Computed values

tetragonal La2CoO4 (I4/mmm, no. 139) (+2% biaxial strain in the (110) plane) was studied in GGA-PBE, where its volume equals 13.7 A^3/atom. In the lab, unstrained La2CoO4 (Cmce) shows a volume of 13.50 Å³/atom (diffraction). alpha-cobalt sulfate (at 1.5 GPa) was studied in r²SCAN, where its volume equals 10.9 A^3/atom. Measurements on CoSO4 (Pnma) at ambient pressure find a volume of 11.45 Å³/atom (diffraction). Within MACE-MPA-0 (machine-learned potential), InGaAl2Sb4 (P3m1) (P3m1 order with 30% unlike pairs) is found to have a volume of 31.4 A^3/atom. rutile tungsten dioxide (P42/mnm, no. 136) was studied in GGA-PBEsol, where its volume equals 11.0 A^3/atom. When WO2 (P21/c) is measured, the volume is 11.09 Å³/atom (diffraction). Within GGA-PBE, Na2Te (P63/mmc) is found to have a volume of 28.6 A^3/atom. When Na2Te (Fm-3m) is measured, the volume is 32.60 Å³/atom (diffraction). Within GGA-PBEsol, indium (P63/mmc, no. 194) (started as P63/mmc) is found to have a volume of 25.6 A^3/atom. Measurements on In (I4/mmm) find a volume of 25.49 Å³/atom (diffraction). 3R-tantalum disulfide was studied in PBE+D3(BJ), where its volume equals 18.7 A^3/atom. When TaS2 (Fmm2) is measured, the volume is 35.06 Å³/atom (diffraction). Within PET-MAD-S 1.6 (machine-learned potential), γ-TaNO is found to have a volume of 13.4 A^3/atom. In experiments on TaNO (C2/m), the volume is 13.51 Å³/atom (diffraction). Within PBE+U, Sr3VO5 (I4/mcm, no. 140) is found to have a volume of 15.5 A^3/atom. Within PBE+D3(BJ), CdSnO2 (P4/nmm, no. 129) is found to have a volume of 16.2 A^3/atom. Within SCAN, AlAg (Pm-3m, no. 221) is found to have a volume of 16.0 A^3/atom. In the lab, AlAg (R-3m) shows a volume of 17.18 Å³/atom (diffraction). MoSeTe (P-6m2, no. 187) was studied in LDA, where its volume equals 21.6 A^3/atom. ordered Ta0.5Nb0.5P (P3m1, no. 156) was studied in GGA-PBE, where its volume equals 19.7 A^3/atom. Within RPBE, ordered Zr0.5Ti0.5O2 (I-4m2, no. 119) is found to have a volume of 13.4 A^3/atom. Within CHGNet 0.3.0 (machine-learned potential), PdO2 (I41/amd) (-0.5% uniaxial strain along [001]) is found to have a volume of 13.0 A^3/atom. Within GGA-PBEsol, Co2PtPdSi4 (Pm) is found to have a volume of 13.0 A^3/atom. Within SevenNet-0 (machine-learned potential), Bi2RuFeO6 (R3, no. 146) (-2% biaxial strain in the (11-20) plane) is found to have a volume of 12.9 A^3/atom. aluminum diboride (P6/mmm, no. 191) was studied in r²SCAN, where its volume equals 8.4 A^3/atom. Within SevenNet-0 (machine-learned potential), Ni2Ga2N (P4/mmm) is found to have a volume of 11.6 A^3/atom. Within GGA-PBEsol, ordered Hf0.5Zr0.5O2 (I41/a, no. 88) is found to have a volume of 11.0 A^3/atom. Within LDA, W3MoS6Se2 (Imm2, no. 44) (+1% biaxial strain in the (010) plane) is found to have a volume of 18.0 A^3/atom. WMoSe4 (P-6m2) (-2.4% biaxial strain in the (0001) plane) was studied in rev-vdW-DF2, where its volume equals 19.8 A^3/atom. Within SevenNet-l3i5 (machine-learned potential), SnHf3O8 (C2/m, no. 12) is found to have a volume of 12.7 A^3/atom. Within LDA, K2TaNbO6 (Fm-3m) is found to have a volume of 12.4 A^3/atom.